Computed values

At the r2SCAN level, PtGeSe in P2_13 (remark: without LO-TO splitting) shows a highest-frequency Γ mode without LO–TO splitting of 248 cm-1. According to r2SCAN+rVV10, gallium(III) sulfide in Pmmn (remark: without LO-TO splitting) has a highest-frequency Γ mode without LO–TO splitting of 445 cm-1. In the lab, Ga2S3 (Cc) shows a highest zone-centre phonon of 411 cm⁻¹ (powder, infrared spectroscopy). At the r2SCAN level, BaAu2O4 in I41/a (remark: without LO-TO splitting) shows a highest-frequency Γ mode without LO–TO splitting of 625 cm-1. At the r2SCAN+rVV10 level, Ga2TeS2 in I4_1md (remark: without LO-TO splitting) shows a highest-frequency Γ mode without LO–TO splitting of 392 cm-1. According to r2SCAN, La3O2NSe in R3m (remark: without LO-TO splitting) has a highest-frequency Γ mode without LO–TO splitting of 463 cm-1. According to r2SCAN+D4, Y2AsO3F3 in P-1 (remark: without LO-TO splitting) has a highest-frequency Γ mode without LO–TO splitting of 763 cm-1. At the r2SCAN+rVV10 level, tin(II) bromide iodide in Pnma (remark: without LO-TO splitting) shows a highest-frequency Γ mode without LO–TO splitting of 165 cm-1. At the r2SCAN level, magnesium indium selenide in I-4 (remark: without LO-TO splitting) shows a highest-frequency Γ mode without LO–TO splitting of 287 cm-1. At the r2SCAN level, Li6Zr4S11 in C2/m (remark: without LO-TO splitting) shows a highest-frequency Γ mode without LO–TO splitting of 418 cm-1. At the r2SCAN level, Sr2TiO4 in P4/mmm (remark: without LO-TO splitting) shows a highest-frequency Γ mode without LO–TO splitting of 690 cm-1. Measurements on Sr2TiO4 (I4/mmm) find a highest zone-centre phonon of 578 cm⁻¹ (powder, Raman). According to r2SCAN, MgZrN2 in R-3m (remark: without LO-TO splitting) has a highest-frequency Γ mode without LO–TO splitting of 642 cm-1. According to r2SCAN, LiBaCl3 in R-3c (remark: without LO-TO splitting) has a highest-frequency Γ mode without LO–TO splitting of 313 cm-1.